Computed values

- NbMo2Al intermetallic [Ama2]: PET-MAD-S 1.6 (machine-learned potential) formation energy per atom -0.26 eV/atom
- calcium tantalum niobium nitride (Ca4TaNbN6) [C2]: PBEsol formation energy per atom -1.32 eV/atom
- In4Al2AsSb5 [P3m1]: r2SCAN formation energy per atom -0.25 eV/atom
- HfAuZnIn intermetallic [F-43m]: HSE06 (remark: doubtful: it includes the strain energy of another functional's geometry) formation energy per atom -0.19 eV/atom
- Ca2Tl3Al [Cm]: BEEF-vdW formation energy per atom -0.17 eV/atom
- Ba3SrGe2Se8 [Pm]: LDA (remark: doubtful: it includes the strain energy of another functional's geometry) formation energy per atom -1.34 eV/atom
- K2SF6 [Fm-3m]: HSE06 formation energy per atom -2.09 eV/atom
- cadmium telluride (CdTe5) [P2/m]: OFR2 formation energy per atom -0.09 eV/atom
- Zr2WTiSi4 [Pm]: MS-B86bl formation energy per atom -0.57 eV/atom
- MgCdSSe [Pmc2_1]: r2SCAN+D3(BJ) formation energy per atom -1.19 eV/atom
- LiNbRhGa intermetallic [F-43m]: r2SCAN formation energy per atom -0.59 eV/atom
- CaHg2Zn2Te5 [R3m]: r2SCAN+D3(BJ) formation energy per atom -0.55 eV/atom
- titanium gallium carbide (Ti2GaC) [R3m]: rMS-RPBEl formation energy per atom -0.79 eV/atom
- Al5As4Sb [R3m]: optB86b-vdW (remark: doubtful: it includes the strain energy of another functional's geometry) formation energy per atom -0.40 eV/atom
- In4BN2Sb3 [R3m]: r2SCAN+D3(BJ)-ATM formation energy per atom 0.10 eV/atom
- Ba4ClF7 [Pm]: BLYP+D3 formation energy per atom -4.05 eV/atom
- zinc scandium oxide (ZnSc2O4) [Fd-3m]: BLYP formation energy per atom -3.25 eV/atom
- BaCu3 [R-3m]: PET-OMat-S (machine-learned potential) formation energy per atom -0.04 eV/atom
- Ba2NiCd intermetallic [R3m]: r2SCAN formation energy per atom -0.08 eV/atom
- CoSc2 [I4/mcm]: r2SCAN formation energy per atom -0.16 eV/atom; vs experiment: formation enthalpy = -80.2 kJ/mol (give or take 0.02, by direct synthesis calorimetry)
- ScBiOS2 [Ima2]: rev-vdW-DF2 (remark: doubtful: it includes the strain energy of another functional's geometry) formation energy per atom -1.66 eV/atom
- In2Ga4AlAsSb6 [Cm]: PET-MAD-S 1.6 (machine-learned potential) formation energy per atom -0.26 eV/atom
- yttrium scandium aluminum nitride (YSc2Al2N5) [Cm]: PBEsol formation energy per atom -1.57 eV/atom
- Mg4CdSSe4 [Imm2]: r2SCAN formation energy per atom -1.35 eV/atom
- Zr2TiPt3GeSi2 [Imm2]: r2SCAN formation energy per atom -1.10 eV/atom
- LaAgOS [P4/nmm]: PBEsol formation energy per atom -2.07 eV/atom
- W7Ge [Pm-3]: MACE-MPA-0 (machine-learned potential) formation energy per atom 0.13 eV/atom
- cesium beryllium phosphide (CsBeP) [P4/nmm]: WC (remark: doubtful: it includes the strain energy of another functional's geometry) formation energy per atom -0.40 eV/atom
- LuAgSeTe [R-3m]: r2SCAN formation energy per atom -1.14 eV/atom
- calcium palladium hydride (Ca2PdH4) [I4/mmm]: RPA@r2SCAN formation energy per atom -0.58 eV/atom
- In4GeO8 [C2/m]: LDA (remark: doubtful: it includes the strain energy of another functional's geometry) formation energy per atom -1.80 eV/atom
- Ti2RuAl intermetallic [Immm]: HSE06 formation energy per atom -0.60 eV/atom